{"formula": "ScAl3O6 (scandium aluminum oxide)", "sg": "P-3m1", "case": "under biaxial strain of -2% in the (0001) plane", "xc": "PBEsol", "remark": "without LO-TO splitting", "ω_max(Γ) [cm-1]": 800}
{"formula": "Nb-Ta compound NbTa", "sg": "P4/mmm", "xc": "PBEsol", "remark": "without LO-TO splitting", "ω_max(Γ) [cm-1]": 195}
{"formula": "GaAl3Sb2As2", "sg": "Pm", "case": "+1% uniaxial strain along [010]", "xc": "r²SCAN", "remark": "without LO-TO splitting", "ω_max(Γ) [cm-1]": 353}
{"formula": "Tl2TeCl6", "sg": "Fm-3m", "case": "+1% strain applied along the [001] axis", "xc": "LDA", "remark": "without LO-TO splitting", "ω_max(Γ) [cm-1]": 310}
{"formula": "Au4PbSiP4", "sg": "Amm2", "xc": "PET-OMat-S (machine-learned potential)", "remark": "without LO-TO splitting", "ω_max(Γ) [cm-1]": 504}
{"formula": "TaVN2 (tantalum vanadium nitride)", "sg": "P-6m2", "case": "under biaxial strain of +1% in the (0001) plane", "xc": "PET-OMAD-S (machine-learned potential)", "remark": "without LO-TO splitting", "ω_max(Γ) [cm-1]": 637}
{"formula": "InS", "sg": "C2/m", "xc": "CHGNet 0.3.0+D3(BJ) (machine-learned potential)", "remark": "doubtful: it relaxed to a cell whose proportions differ from the given one's by over 8%; without LO-TO splitting", "ω_max(Γ) [cm-1]": 178, "observed": "InS (Pnnm): highest zone-centre phonon = 317.6 cm⁻¹ (single crystal, 300 K, Raman scattering)"}
{"formula": "TiSiO4", "sg": "F222", "xc": "PBEsol", "remark": "without LO-TO splitting", "ω_max(Γ) [cm-1]": 1105}